First-principles data

BiSbSeTe₂ (Cm, #8), (010)-oriented surface, thickness t = 6.4 Å by GGA-PBEsol → WF 4.7 eV
NiZnAl2 (P21/m), (100) surface, 6.2 Å film by BLYP → WF 3.3 eV
ordered NiGe₀.₅Si₀.₅ (P2₁/m, #11), (010)-oriented surface, thickness t = 8.4 Å by PW91 → WF 4.8 eV
NbTi₂Zr₂N₅ (C2/m, #12), (100)-oriented surface, thickness t = 13.6 Å by GGA-PBE → WF 4.1 eV
Pb, thin (0001)-oriented layer, approx. thickness 15 Å, Sn instead of the outermost Pb by r2SCAN meta-GGA → WF 4.0 eV
PdHfSi (Pnma, #62), (010)-oriented surface, thickness t = 7.7 Å by GGA-PBEsol → WF 4.5 eV
Nb₂PdS₆ (C2/m, #12), two-dimensional crystal, 2L by r2SCAN+D3(BJ) → WF 5.7 eV
NiAs₂ (Fm3̄m, #225), (110)-oriented surface, thickness t = 8.3 Å by DFT-LDA → WF 4.9 eV
VO₂(R), (001)-oriented surface, thickness t = 5.6 Å by GGA-PBE → WF 4.8 eV; vs experiment: VO2 (P21/c): work function = 4.81 eV
3R-TaS₂ (R3m, #160), two-dimensional crystal, 2L by PBE+D3(BJ) → WF 5.9 eV; vs experiment: TaS2 (P63/mmc): work function = 5.6 eV
W₂B (I4/mcm, #140), (101)-oriented surface, thickness t = 7.2 Å by DFT-LDA → WF 4.3 eV
CuAlH4 (Cmmm), (100) surface, 8.8 Å film by GGA-PBE → WF 4.2 eV
SnTiTe₄ (Imma, #74), (110)-oriented surface, thickness t = 5.7 Å by GGA-PBE → WF 4.9 eV
Au, thin (111)-oriented layer, approx. thickness 7 Å, Ni instead of the outermost Au by GGA-PBEsol → WF 4.9 eV
orthorhombic RuB₂, (100)-oriented surface, thickness t = 4.3 Å by GGA-PBEsol (remark: doubtful) → WF 5.0 eV
GeSSe (P21/m), sheet, 3 layers by PBE+D3(BJ) → WF 5.6 eV
B2 AlRu (Pm-3m), (110) surface, 10.6 Å film by r2SCAN meta-GGA → WF 4.8 eV
NiAs-type CuSn (P6₃/mmc, #194), (101̄0)-oriented surface, thickness t = 14.6 Å by GGA-PBE → WF 4.3 eV
Fe2P-type Pt₂Ge, (101̄0)-oriented surface, thickness t = 5.9 Å by GGA-PBEsol → WF 5.1 eV
WNbS₄, neutral S vacancy defect (VS) (next to 2 Nb and 1 W) in a sheet, 36-atom host supercell by r2SCAN meta-GGA (remark: doubtful) → WF 6.0 eV
CrB₄ (Pnnm, #58), (010)-oriented surface, thickness t = 10.9 Å by GGA-PBEsol → WF 6.0 eV
FeB-type LaSi, (010)-oriented surface, thickness t = 7.9 Å by GGA-PBEsol → WF 2.9 eV
PdPtSi₂ (P2₁/m, #11), (010)-oriented surface, thickness t = 5.4 Å by GGA-PBE → WF 4.7 eV
HfSTe (P3m1, #156), two-dimensional crystal, 3L by PBE+D3(BJ) → WF 4.6 eV